First-principles data

Task: estimate the PET-OMat-S (machine-learned potential) result for Al6SbAs5 in P3m1.
Answer: volume 24.6 Å³/atom

Q: What does DFT-PBE give for MnFe2Co in C2/m?
A: The volume is 11.4 Å³/atom.

Task: estimate the MACE-MPA-0 (machine-learned potential) result for tetragonal PbZrO2Se in P4/mmm, no. 123 (at 5 GPa).
Answer: volume 18.7 Å³/atom

Task: estimate the DFT-PBE result for orthorhombic ScAlTe2H2 in Pmm2, no. 25 (at 12 GPa).
Answer: volume 15.1 Å³/atom

Task: estimate the PET-MAD-S 1.6 (machine-learned potential) result for monoclinic Pb2CGe in Cm, no. 8.
Answer: volume 24.5 Å³/atom

Q: What does WC give for Ruddlesden-Popper Sr2TiO4 in I4/mmm, no. 139?
A: The volume is 13.5 Å³/atom.
Experiment gives Sr2TiO4 (I4/mmm) a volume of 13.58 Å³/atom (diffraction).

Task: estimate the PBE+U result for rhombohedral Ba3CrMnO6 in R-3c, no. 167.
Answer: volume 15.5 Å³/atom

Q: What does PBE+D3(BJ) give for hexagonal ZrMo3S8 in P-6m2, no. 187?
A: The volume is 18.2 Å³/atom.

Task: estimate the MACE-MPA-0 (machine-learned potential) result for marcasite-type OsP2 (+2% axial strain in the [100] direction).
Answer: volume 14.9 Å³/atom
In experiments on unstrained OsP2 (Pnnm), the volume is 14.45 Å³/atom (120 K, diffraction).

Task: estimate the EAM (force field) result for ZrAg in P4/mmm.
Answer: volume 20.3 Å³/atom
Experiment gives ZrAg (P4/nmm) a volume of 19.85 Å³/atom (diffraction).

Q: What does DFT-PBEsol give for CuMnO2 in C2/m (+1.5% uniaxial strain along [010])?
A: The volume is 11.3 Å³/atom.
In the lab, unstrained CuMnO2 (C2/m) shows a volume of 11.38 Å³/atom (diffraction).

Q: What does DFT-PBEsol give for tetragonal Y2CuO4 in I4/mmm, no. 139?
A: The volume is 12.1 Å³/atom.

Q: What does DFT-PBE give for KGdCr2O6 in P4/mmm (-3% biaxial strain in the (001) plane)?
A: The volume is 10.8 Å³/atom.

Task: estimate the MACE-MPA-0 (machine-learned potential) result for tetragonal Ba2ScGaO4F2 in I4/mmm, no. 139 (under biaxial strain of +0.5% in the (110) plane).
Answer: volume 14.3 Å³/atom

Q: What does SevenNet-0 (machine-learned potential) give for monoclinic Ni3Fe in C2/m, no. 12?
A: The volume is 10.9 Å³/atom.
In the lab, Ni3Fe (Pm-3m) shows a volume of 11.14 Å³/atom (diffraction).

Q: What does DFT-PBEsol give for trigonal AuCuPdSn in P3m1, no. 156?
A: The volume is 18.2 Å³/atom.